Simulation summary

ScHf5N5(201) (space group C2/m) / r²SCAN / work function φ: 2.71 eV
YNiCuSi2 (space group I-4m2) / r²SCAN / calculated band-gap energy: 0.00 eV
CoTe2O5 (space group Pnma) / r2SCAN+U / shear modulus μ: 24 GPa / E: 62 GPa
LuZr5Ge4 (space group Amm2) / r²SCAN / formation energy: -0.86 eV/atom
LiCl (lithium chloride) (space group P63mc) / evGW0 / calculated band-gap energy: 9.76 eV [experimental value: LiCl (rock salt, Fm-3m): band gap 9.4 eV (mostly low-temperature values)]
La3SiBr3 (space group I4132) / r2SCAN+rVV10 / shear modulus μ: 19 GPa / E: 49 GPa
MgZn3O4 (space group Cm) / r²SCAN / crystallographic density D_x: 4.98 g/cm³ / energy relative to the most stable decomposition products: 26 meV atom⁻¹
AgCdAlTe3 (space group Cc) / r²SCAN / calculated band-gap energy: 1.23 eV
Sc2C (discandium carbide) (space group P-3m1), (01-12)-oriented surface / r²SCAN / surface energy per unit area: 1.26 J/m²
Pd7Au5(001) (space group C2/m) / r²SCAN / surface energy per unit area: 1.59 J/m²
Cs2Sr3Cl8 (space group P-1), non-spin-polarized / r2SCAN+rVV10 / volume: 36.2 Å^3/atom
HfNi2Al5 (space group I4/mmm) / r²SCAN / formation energy: -0.58 eV/atom
AgHg2AlTe4(102) (space group I-42m) / r2SCAN+rVV10 / surface energy per unit area: 0.36 J/m²
Cu3TaS4 (copper tantalum sulfide) (space group I-42m) / HSE06 / calculated band-gap energy: 1.54 eV [experimental value: Cu3TaS4 (P-43m): band gap 2.75 eV (powder, optical measurement)]
brannerite-type zinc metavanadate(100) (space group C2/m) / r2SCAN+rVV10 / surface energy per unit area: 0.92 J/m²
Ca23AgHf4O32 (space group P2/m) / r²SCAN / formation energy: -3.24 eV/atom
Sc5Zr3N8 (space group R-3m) / r²SCAN / shear modulus μ: 175 GPa / E: 420 GPa
Y8CN3 (space group R-3m), compare: mixture / RPBE against the same mixture relaxed again / ΔE_RPBE vs. competing-phase mixture: 30 meV atom⁻¹
Li5GeAs3 (space group C2/c), (100) surface / the study of adsorption in HSE06+D4 (starting from r2SCAN's structures) / S* adsorption energy ΔE_ads (hybrid DFT, HSE06+D4): -0.59 eV
Cu2GaAlS4 (space group I-4) / HSE06+D3 / formation energy: -0.85 eV/atom
Ir5Pt (space group P4/mmm) / r²SCAN / shear modulus μ: 196 GPa / E: 496 GPa
Ru3Al2B2 (space group Cmmm) / r²SCAN / magnetic moment: 0.00 μ_B/atom
Cs6Mn3Cl14 (space group P3) / r2SCAN+U+rVV10 / compression modulus: 10 GPa
SrCeN2 (space group R-3m) / the study of doping limits (r2SCAN, against HSE06's band edges) / n-type doping limit below the conduction band minimum: -0.09 eV / p-type doping limit relative to the valence band maximum: 1.11 eV / doping limit (lesser of n-type and p-type): -0.09 eV